First-principles data

[LDA] cubic titanium dihydride: magnetization M = 0.00 Bohr magnetons per atom
[AM05] tetragonal sodium thiophosphate: average volume per atom = 21.7 Å^3/atom; vs observed: volume 21.44 Å³/atom (300 K, diffraction)
[rVV10] CsCl-type AlIr: average volume per atom = 14.0 Å^3/atom
[LAK] tetragonal calcium tungsten oxide: formation enthalpy = -2.97 eV per atom; vs observed: formation enthalpy -1645.2 kJ/mol, or -2.8418 eV/atom (single crystal, 298 K)
[r2SCAN0] boron carbide (Cm): lattice parameter a = 8.718 Å, lattice constant b = 5.575 Å, unit-cell parameter c = 5.025 Å, unit cell parameter beta = 118.80 deg
[G0W0@r2SCAN, plus r2SCAN's shift by spin-orbit coupling] ZrLa₂S₅ (Pnma), on the r2SCAN structure: theoretical band gap = 2.25 eV
[PBE] rocksalt vanadium mononitride: aggregate shear modulus = 156 GPa, E (polycrystalline average) = 402 GPa, ν (polycrystalline) = 0.289, elastic stiffness c11 = 608 GPa, elastic stiffness c12 = 172 GPa, elastic stiffness c13 = 172 GPa; vs observed: shear modulus 159 GPa (isotropic average), Young's modulus 380 GPa (cubic, 298 K); VN (Fm-3m): Poisson's ratio 0.256 (film, VRH average of measured elastic constants), C11 533 GPa (film, line-focus acoustic microscopy); VN (cubic, Fm-3m): C12 121 GPa (epitaxial single-crystal film on MgO(001), 1.2 um thick, SAW velocity directional variation)
[HISS] ferroelectric tin hypothiodiphosphate, on the r2SCAN structure: theoretical smallest valence-to-conduction band separation at the same k-point = 3.18 eV
[revTPSS] Na3Si17 (Fd-3m): lattice parameter a = 14.696 Å; vs observed: a = 14.717 Å (single crystal, X-ray diffraction from)
[PBE] Y3Ga5O12 (Ia-3d): formation enthalpy = -2.52 eV per atom
[r2SCANh] LFP (Pnma), on the r2SCAN+U structure: theoretical band gap = 3.02 eV
[PBE] Be2SiO4 (R-3): bulk modulus = 175 GPa; vs observed: bulk modulus 208.6 GPa (phenakite, 298 K)
[RPBE] α-beryllium hydride (Ibam): lattice parameter a = 4.337 Å, lattice constant b = 9.205 Å, unit-cell parameter c = 7.775 Å; vs observed: a = 4.16, b = 9.082, c = 7.707 Å (diffraction, on the paper's own axes)
[revPBE] rocksalt rubidium fluoride (Fm3̄m): elastic stiffness c33 = 35.6 GPa, elastic stiffness c44 = 10.5 GPa, elastic stiffness c66 = 10.5 GPa; vs observed: C44 9.1 GPa (rock salt, single crystal)
[G0W0@PBE] 2H-SnS2 (P-3m1), on the r2SCAN+rVV10 structure: theoretical smallest valence-to-conduction band separation at the same k-point = 2.78 eV; vs observed: smallest direct gap 2.88 eV (optical measurement)
[r2SCAN] higher manganese silicide Mn₁₅Si₂₆: spin moment per Mn atom = 1.50 μB